First-principles data

r²SCAN predicts that HfZr$_{2}$Ni$_{4}$Ge$_{4}$ (#71) has a volume of 14.9 Å³/atom.
r2SCAN+U predicts that NaInNpCl$_{6}$ (#163) has a volume of 32.2 Å³/atom.
r2SCAN+U+rVV10 predicts that HgCo$_{2}$Cl$_{6}$ (#15) has a volume of 25.1 Å³/atom.
r²SCAN gives Ba$_{2}$LaPt (#129) a volume of 46.0 Å³/atom.
r²SCAN predicts that Ti3TaIn2 (P4/mmm) has a volume of 18.6 Å³/atom.
r²SCAN gives CaSiB (P-6m2) a volume of 15.9 Å³/atom.
r²SCAN gives Zr$_{6}$NiSn$_{2}$H$_{10}$ (#190) a volume of 11.1 Å³/atom.
r²SCAN gives Cs$_{3}$Cu$_{2}$O$_{4}$ (#63) a volume of 20.3 Å³/atom.
r2SCAN+rVV10 predicts that C$_{10}$H$_{14}$BrN$_{3}$O$_{2}$ (#9) has a volume of 9.6 Å³/atom.
r²SCAN predicts that LaMgZn$_{2}$In (#119) has a volume of 22.5 Å³/atom.
r²SCAN gives CoPt6Cu (P4/mmm) a volume of 14.4 Å³/atom.
r2SCAN+U+rVV10 predicts that NaW$_{2}$O$_{2}$Cl$_{6}$ (#44) has a volume of 21.2 Å³/atom.
r²SCAN predicts that GdOsRhSi$_{2}$ (#119) has a volume of 16.7 Å³/atom.
r2SCAN+U predicts that Cs$_{3}$Ag$_{2}$CuF$_{9}$ (#12) has a volume of 16.6 Å³/atom.
r²SCAN gives Cr$_{3}$RhS$_{6}$ (#148) a volume of 17.1 Å³/atom.
r2SCAN+U gives InTiMoO$_{6}$ (#102) a volume of 11.5 Å³/atom.
r²SCAN gives Ag2MnAsS4 (I-4) a volume of 22.6 Å³/atom.
r²SCAN gives Ta2Ru5As (Pbam) a volume of 14.5 Å³/atom.
r2SCAN+rVV10 predicts that Ce3TiSb5 (P63/mcm) has a volume of 26.6 Å³/atom. Experiment gives Ce3TiSb5 (P63/mcm) a volume of 26.65 Å³/atom (295 K, diffraction).
r²SCAN predicts that La$_{3}$Zn$_{2}$Sn (#164) has a volume of 28.2 Å³/atom.
r²SCAN gives Cu$_{3}$Ag$_{2}$Zn$_{4}$ (#12) a volume of 13.8 Å³/atom.
r²SCAN predicts that Ag$_{3}$Sc$_{3}$ZrSe$_{8}$ (#166) has a volume of 23.3 Å³/atom.
r²SCAN gives Ba3Mg2Ag2Au4 (P-3m1) a volume of 28.8 Å³/atom.
r2SCAN+rVV10 gives TlAgHfSe$_{3}$ (#11) a volume of 25.0 Å³/atom.